Calculated properties

## NaLiNb2Se6 (space group R32, No. 155), at a pressure of 3 GPa
PBE results
volume: 22.6 Å³/atom

## elemental silicon (Si) (space group Ia-3, No. 206)
PET-OMat-S (machine-learned potential) results
volume: 18.4 Å³/atom
experiment: volume = 18.26 Å³/atom (diffraction)

## AuSn2Bi2 (space group C222, No. 21)
r2SCAN results
volume: 28.0 Å³/atom

## Dy2O2Te (space group I4/mmm)
CHGNet 0.3.0 (machine-learned potential) results
volume: 19.2 Å³/atom
experiment: volume = 19.09 Å³/atom (diffraction)

## ZrSiO4 (space group F-43m)
MACE-MPA-0 (machine-learned potential) results
volume: 24.1 Å³/atom
experiment: ZrSiO4 (I41/amd): volume = 10.86 Å³/atom (diffraction)

## ThPt2Si2 (space group I4/mmm, No. 139)
PBEsol results
volume: 17.6 Å³/atom

## Mg6ZnO7 (space group R-3m, No. 166), ε_[11-20] = -1%, uniaxial
MACE-MPA-0 (machine-learned potential) results
volume: 9.7 Å³/atom

## wurtzite zinc monosulfide (space group P6_3mc, No. 186), ε_[11-20] = -3.6%, uniaxial
PBEsol results
volume: 18.9 Å³/atom
experiment: unstrained ZnS (P63mc): volume = 19.81 Å³/atom (diffraction)

## SnHgSeTe (space group Pm, No. 6)
LDA results
volume: 26.3 Å³/atom

## TaVO5 (space group P2/m)
PBEsol results
volume: 11.3 Å³/atom
experiment: TaVO5 (Pnma): volume = 16.19 Å³/atom (diffraction)

## 2H-carborundum, ε_[0001] = -1.5%, uniaxial
Tersoff (force field) results
volume: 10.0 Å³/atom
experiment: unstrained SiC (P63mc): volume = 10.34 Å³/atom (diffraction)

## HfGe3O8 (space group Cmmm), -1.2% biaxial strain in the (001) plane
PET-MAD-S 1.6 (machine-learned potential) results
volume: 10.0 Å³/atom

## Ba2HfNbO6 (space group P4/mmm, No. 123)
SevenNet-l3i5 (machine-learned potential) results
volume: 14.6 Å³/atom

## TaW2MoS8 (space group Pmm2, No. 25), ε_[100] = +1.6%, uniaxial
PBE+D3(BJ) results
volume: 17.8 Å³/atom

## MnCo3 (space group Cmmm, No. 65)
MEAM (force field) results
volume: 11.3 Å³/atom

## zirconium(I) fluoride (ZrF) (space group Fm-3m, No. 225), at a pressure of 10 GPa
LDA results
volume: 12.7 Å³/atom

## Ru3Rh (space group Pm-3m)
PET-MAD-S 1.6 (machine-learned potential) results
volume: 13.6 Å³/atom

## Al3ScN4 (space group P-43m), +0.8% uniaxial strain along [110]
PET-MAD-S 1.6+D3(BJ) (machine-learned potential) results
volume: 11.3 Å³/atom

## 3R-moly disulfide
LDA results
volume: 16.9 Å³/atom
experiment: volume = 17.61 Å³/atom (diffraction)

## InGaTe2 (space group P-6m2, No. 187), biaxially strained by -0.8% in the (0001) plane
PBE+D3(BJ) results
volume: 32.0 Å³/atom

## Sn2Ge2SeTe3 (space group Pm, No. 6), biaxially strained by +1% in the (001) plane
rev-vdW-DF2 results
volume: 29.6 Å³/atom

## AuAlCl4 (space group C2/m, No. 12)
PBE+D3(BJ) results
volume: 23.1 Å³/atom

## Ni2CuSn (space group P3m1, No. 156)
PET-OMat-S (machine-learned potential) results
volume: 13.4 Å³/atom
experiment: Ni2CuSn (Fm-3m): volume = 13.05 Å³/atom (diffraction)

## KLiTe2 (space group P6_3/mmc, No. 194), at a pressure of 1.5 GPa
PBEsol results
volume: 31.6 Å³/atom

## hafnium zirconate (HfZrO4) (space group Cmmm, No. 65), biaxially strained by +3% in the (001) plane
PBE results
volume: 13.5 Å³/atom

## TaNb3Co8 (space group P-4m2), -2% biaxial strain in the (001) plane
LDA results
volume: 11.7 Å³/atom

## LiAgB2C2 (space group P-3m1, No. 164)
PBE results
volume: 8.9 Å³/atom

## TiRuNiSi2 (space group I-4m2)
PBE results
volume: 14.1 Å³/atom

## Ir2Au2Ga3Al3 (space group Pm, No. 6), ε_[001] = +0.8%, uniaxial
LDA results
volume: 16.1 Å³/atom

## GeSi7 (space group Pm, No. 6)
PBE results
volume: 20.8 Å³/atom

## WMoS2Se2 (space group Pm, No. 6)
GFN1-xTB (tight binding) results
volume: 18.1 Å³/atom

## BaSrTiSnO6 (space group P4mm)
SevenNet-l3i5+D3(BJ) (machine-learned potential) results
volume: 13.2 Å³/atom